Simulation summary

Formula	Symmetry	System	Functional	Volume per atom [Å3/atom]	expt.
Ta3Pd2	I4/mmm	-	PET-MAD-S 1.6 (machine-learned potential)	16.7	-
Al<sub>2</sub>PAs	P-4m2	external pressure of 1 GPa	PBEsol	21.4	-
Ta<sub>3</sub>NbN<sub>2</sub>	P3m1	-	PET-OMat-S (machine-learned potential)	13.6	-
LaZrPd<sub>2</sub>	P4/mmm	-	r2SCAN	21.6	-
Mg3Zn2O5	Immm	at 6 GPa	PET-OMat-S (machine-learned potential)	9.5	-
Pb<sub>2</sub>O<sub>3</sub>	P2<sub>1</sub>/c	+1% [100] uniaxial strain	r2SCAN	15.7	unstrained Pb2O3 (P21/c): volume = 15.28 Å³/atom (diffraction)
ZrPdAl	P6<sub>3</sub>/mmc	-	r²SCAN+rVV10	17.5	-
AgPtSb	F-43m	-	HSE06	20.9	-